Formula & Symmetry & measured & Functional & Remark & Result \\
\hline
ScAlAs$_2$ & P$\bar{4}$m2 & - & PBEsol & without LO-TO splitting & ω$_{max}$(Γ) 333 1/cm \\
AuCu3-type YIn$_3$ & Pm$\bar{3}$m & volume = 24.33 Å³/atom (diffraction) & rev-vdW-DF2 & - & volume per atom 24.3 Å³/atom \\